orthorhombic ZnAlSbTe (space group Pmm2); r2SCAN+rVV10; ΔHf -0.34 eV/atom
rhombohedral Mg3IrO6 (space group R-3); PBEsol+DMFT at 600 K; magnetic-ion character at the poorer band edge in DMFT, set to 0 if gapless or if a wide band determines the gap 45 %
LiCaPaF8 (space group Pmmm); DFT-r2SCAN; ΔHf -3.90 eV/atom
orthorhombic ferric antimonate (space group Cmmm); DFT-HSE06; theoretical direct band gap 3.28 eV; mass density 6.06 g/cc; decomposition energy ΔEd (compound minus competing phases) -68 meV per atom; vs lab value: FeSbO4 (rutile, P42/mnm): density = 6 g/cm³ (powder)
orthorhombic Rb3AuGe4 (space group Pmmn); DFT-HSE06; theoretical band gap Eg 1.31 eV
monoclinic BaCaFe4O7 (space group Cc); r2SCAN+U; mean atomic volume 14.0 Å3/atom
hexagonal CaRh6Si3As (space group P-6m2); the RPA on formation and cohesion (on r2SCAN's orbitals) (remark: from grey As); RPA-calculated E_form -0.77 eV/atom
hexagonal HfPtAl (space group P-62m), (11-20) surface; DFT-r2SCAN; surface energy per unit area 2.00 J m-2
cubic GeV4Te4S4 (space group F-43m); DFT-HSE06; theoretical direct band gap 0.27 eV
CaMg2(PO4)2 (space group P-3); AFQMC on cohesion (with the RPA's size correction); AFQMC cohesive energy 5.56 eV/atom; correlation fraction of the cohesive energy (E_coh^corr/E_coh) 32 %
orthorhombic Ru2Si (space group Pnma); PBEsol+DMFT at 600 K with a fixed double counting, paramagnetic; DMFT gap in the paramagnetic phase 0.0 eV; correlation-induced mass enhancement calculated with DMFT 1.16; Sommerfeld coefficient γ per formula unit from DMFT 6.9 mJ/(mol K²); instantaneous local moment (DFT+DMFT) 1.502 μB; DMFT local moment m_loc on long timescales 0.11 μB
Na6(PO4)2·H2O (space group C2/c); r2SCAN+rVV10; mean atomic volume 10.9 Å3/atom; vs lab value: volume = 11.35 Å³/atom (diffraction)